First-principles data

wurtzite LiI, -0.75% biaxial strain in the (0001) plane
functional: DFT (PBEsol)
remark: without LO-TO splitting
top zone-centre optical mode: 314 1/cm
experiment: LiI (Fm-3m): highest zone-centre phonon 144 cm⁻¹ (film, far-infrared transmission)

GaP (P6$_{3}$mc), on the lattice of InP
functional: DFT (PBE)
remark: without LO-TO splitting
top zone-centre optical mode: 264 1/cm
experiment: unstrained GaP (zinc blende, F-43m): highest zone-centre phonon 367 cm⁻¹ (Raman spectroscopy)

CaF2-type NiSi$_{2}$, +0.75% shear strain between [001] and [110]
functional: DFT (PBE)
remark: without LO-TO splitting
top zone-centre optical mode: 316 1/cm

MoSSe, sheet
functional: WC
remark: without LO-TO splitting
top zone-centre optical mode: 439 1/cm

GaSbSeTe$_{2}$ (R3m)
functional: PBE+D3(BJ)
remark: without LO-TO splitting
top zone-centre optical mode: 185 1/cm

WGeSi (I4mm), at 6 GPa
functional: r2SCAN meta-GGA
remark: without LO-TO splitting
top zone-centre optical mode: 389 1/cm

SnGeSi$_{10}$ (Cm)
functional: SevenNet-0 (machine-learned potential)
remark: without LO-TO splitting
top zone-centre optical mode: 412 1/cm

Al$_{2}$PAs (R3m)
functional: r2SCAN meta-GGA
remark: without LO-TO splitting
top zone-centre optical mode: 421 1/cm

BaSrGa$_{4}$ (Pmmm), on the lattice of BaCaGa4
functional: DFT (PBE)
remark: without LO-TO splitting
top zone-centre optical mode: 218 1/cm

Hf$_{2}$ZrS$_{2}$Se$_{4}$, sheet, +2.25% uniaxial strain in its plane, at right angles to a shortest lattice vector, other dimensions held
functional: CHGNet 0.3.0 (machine-learned potential)
remark: without LO-TO splitting
top zone-centre optical mode: 249 1/cm

Pb$_{2}$ZnSe$_{3}$ (Immm)
functional: PET-OMat-S (machine-learned potential)
remark: without LO-TO splitting
top zone-centre optical mode: 145 1/cm

ZrNbSiN (R3m)
functional: MACE-MPA-0 (machine-learned potential)
remark: without LO-TO splitting
top zone-centre optical mode: 378 1/cm

CdZnSeTe (Pmm2)
functional: PET-OMat-S+D3(BJ) (machine-learned potential)
remark: without LO-TO splitting
top zone-centre optical mode: 186 1/cm

AgCd2InSe4 (Cm)
functional: MACE-MPA-0 (machine-learned potential)
remark: without LO-TO splitting
top zone-centre optical mode: 197 1/cm

Ca$_{2}$LaNbO$_{6}$ (Fm$\bar{3}$m)
functional: SevenNet-l3i5 (machine-learned potential)
remark: without LO-TO splitting
top zone-centre optical mode: 826 1/cm

WAsBr, sheet, +1% biaxial strain in its plane
functional: DFT (PBEsol)
remark: without LO-TO splitting
top zone-centre optical mode: 275 1/cm